DFT results

| Compound | Symmetry | System | measured | Functional | Remark | Result |
|---|---|---|---|---|---|---|
| monoclinic Zn2HgP6F6 | C2/m | - | - | vdW-DF3-opt1 | - | directionally averaged hole effective mass (harmonic mean) 2.348 mₑ |
| hexagonal titanium carbide | P6_3/mmc | - | TiC (NaCl structure, Fm-3m): bulk modulus = 242 GPa (from elastic constants) | PBEsol | - | K_0 243 GPa |
| hexagonal platinum disulfide | P6_3mc | same cell size and shape as PbS2 | - | GW (G0W0@HSE06) | - | calculated minimum direct band gap 1.909 eV |
| trigonal ordered Cs0.5K0.5ZnSb | P-3m1 | - | - | PBEsol | - | K_0 27 GPa |
| cubic Mn2IrIn | F-43m | same cell size and shape as Mn2CoIn | - | LDA (VWN) | - | magnetization M 0.50 μB/atom |
| 1T-tantalum ditelluride | P-3m1 | - | - | optB88-vdW | - | N(E) within ~0.2 eV of E_F 0.642 states/eV per atom; average Fermi velocity 4.730 10⁵ m/s |
| Pb2ZrSnO6 | P4/mmm | - | - | LDA | - | mean atomic volume 13.4 Å^3/atom |
| CdCoF5 | Immm | spins alternating (001) planes | - | N12 | - | mean atomic volume 13.9 Å^3/atom |
| tetragonal Ce2Ir3PdSi4 | P-4m2 | pressure: 7.5 GPa | - | HSE12 | - | magnetization M 0.19 μB/atom |
| hexagonal In2Bi3Sb | P-6m2 | -1.5% [0001] uniaxial strain | - | r2SCAN | doubtful: the k-mesh, or the interpolation on it, may be too coarse | mean transverse normal strain 0.286 % |
| orthorhombic CaIrGaSn | Cmc2_1 | - | - | SevenNet-0 (machine-learned potential) | - | polycrystalline shear modulus in the Voigt-Reuss-Hill approximation 19.66 GPa; Hill-averaged Young's modulus 53.83 GPa; Poisson's ratio (Voigt–Reuss–Hill average) 0.369; longitudinal sound speed in the polycrystalline material 3.383 km/s; transverse sound velocity v_t of the polycrystalline aggregate 1.542 km/s; Debye temperature derived from elastic moduli 187.2 K |
| cubic TaTiW2 | Pm-3m | - | - | PET-OMat-S (machine-learned potential) | - | K_0 201 GPa |
| trigonal Sr3NiSb2O9 | P-3m1 | - | - | HSE06 | - | calculated band gap 2.36 eV |
| orthorhombic Nb2WReS8 | Amm2 | - | - | HSE06 | doubtful: it includes the strain energy of another functional's geometry | configurational energy relative to the ordered Pmm2 structure containing 0% unlike pairs -73.69 meV per atom |
| monoclinic Rb4BeAsP | Cm | - | - | PET-MAD-S 1.6 (machine-learned potential) | - | K_0 16 GPa |
| trigonal TiNb3CN3 | P3m1 | -3.6% [11-20] uniaxial strain | - | r2SCAN | - | N(E) within ~0.2 eV of E_F 0.385 states/eV per atom; strain energy per atom 13.98 meV per atom; applied uniaxial stress (σ > 0 for tension) -12.04 GPa |
| triclinic C6H14Fe2N4O4S2 | P-1 | - | - | HISS | - | calculated minimum direct band gap 2.792 eV; directionally averaged hole effective mass (harmonic mean) 4.432 mₑ |
| tetragonal ordered CdS0.8Se0.2 | I4/m | +1% [001] uniaxial strain | - | r2SCAN | - | calculated minimum direct band gap 0.825 eV |
| rhombohedral Co4Pd | R-3m | NM calculation | - | r2SCAN | - | calculated band gap 0.00 eV |
| rhombohedral Y4PdAu2Zn | R-3m | same cell size and shape as Y4PdCu2Zn | - | WC | - | N(E) within ~0.2 eV of E_F 0.601 states/eV per atom |
| TlPbBr3 | Pnma | - | - | PET-MAD-S 1.6 (machine-learned potential) | - | enthalpy of formation -1.17 eV per atom |
| cubic BaSrScFeO6 | F-43m | same cell size and shape as BaSrScTiO6 | - | r2SCAN+rVV10 | - | maximum local spin moment 2.517 μ_B |
| trigonal Eu2H3Cl | P-3m1 | under biaxial strain of +2.4% in the (0001) plane, other dimensions fixed | - | GAM | - | maximum local spin moment 6.765 μ_B; strain energy per atom 4.984 meV per atom; ⟨σ_∥⟩ (tension positive) 2.153 GPa |
| ScAuPb5 | P4/mmm | - | - | HSE06 | - | N(E) within ~0.2 eV of E_F 0.487 states/eV per atom |
| rhombohedral cobalt(III) sulfide | R-3c | - | - | r2SCAN | - | N(E) within ~0.2 eV of E_F 0.174 states/eV per atom |
| AgZnIn2 | R-3m | - | - | PET-OMAD-S (machine-learned potential) | - | polycrystalline shear modulus in the Voigt-Reuss-Hill approximation 17.79 GPa; Hill-averaged Young's modulus 48.69 GPa; elastic stiffness coefficient c11 70.86 GPa; elastic stiffness coefficient c12 49.62 GPa; elastic stiffness coefficient c13 52.97 GPa; elastic stiffness coefficient c33 120.0 GPa |
| tetragonal Ga4P3Bi | I-42m | - | - | PBEsol | - | enthalpy of formation -0.23 eV per atom |
| trigonal Ba2SrScTi2O9 | P-3m1 | - | - | MACE-MPA-0 (machine-learned potential) | - | wavenumber of the lowest-lying optical phonon at the Brillouin zone centre (negative if imaginary) 27.73 1/cm |
| D022 VPt3 | I4/mmm | - | formation enthalpy = -110 kJ/mol (direct synthesis calorimetry at 1473 K) | MACE-MPA-0 (machine-learned potential) | - | enthalpy of formation -0.46 eV per atom |
| CH7N7O4 | Pc | at 2 GPa | - | HSE06+D3(BJ) | doubtful | directionally averaged hole effective mass (harmonic mean) 4.431 mₑ |
| tetragonal Nb4MnCrB4 | P4/m | - | - | r2SCAN | - | K_0 274 GPa |
| orthorhombic Ni2AgCu6Sn3 | Imm2 | pressure: 20 GPa | - | SG4 | - | N(E) within ~0.4 eV of E_F 0.356 states/eV per atom |